1. Bi₂CaTe₄ (R3̄m, No. 166): r2SCAN+rVV10 enthalpy of formation -0.7 eV atom⁻¹
2. Lu₃CaCO₃ (R3m, No. 160): r²SCAN enthalpy of formation -2.5 eV atom⁻¹
3. Sn₄NiPr₂ (Pnma, No. 62): r²SCAN enthalpy of formation -0.7 eV atom⁻¹
4. Ac2HPO2 (Imm2): r2SCAN+D4 enthalpy of formation -2.5 eV atom⁻¹
5. ZnTe (P6₄22, No. 181): r2SCAN+rVV10 enthalpy of formation -0.4 eV atom⁻¹; vs lab value: ZnTe (F-43m): formation enthalpy = -28.1 kcal/mol (298 K)
6. LaSi₂ (P4₂/mmc, No. 131): r²SCAN enthalpy of formation -0.7 eV atom⁻¹; vs lab value: LaSi2 (I41/amd): formation enthalpy = -0.642 eV/atom (298 K)
7. Cu3Ge5P6 (I-43m): r2SCAN+rVV10 enthalpy of formation 0.0 eV atom⁻¹
8. SrZnI4 (Pnma): r2SCAN+rVV10 enthalpy of formation -1.3 eV atom⁻¹
9. Sn₂PSe (R3̄m, No. 166): r²SCAN enthalpy of formation -0.2 eV atom⁻¹
10. AlB₂ (P6/mmm, No. 191): r²SCAN enthalpy of formation 0.0 eV atom⁻¹; vs lab value: formation enthalpy = -16 kcal/mol (298 K)
11. InGa2N3 (Cmc21): r2SCAN+rVV10 enthalpy of formation -0.5 eV atom⁻¹
12. CuZn (P213): r²SCAN enthalpy of formation 0.0 eV atom⁻¹; vs lab value: CuZn (Pm-3m): formation enthalpy = -23.9 kJ/mol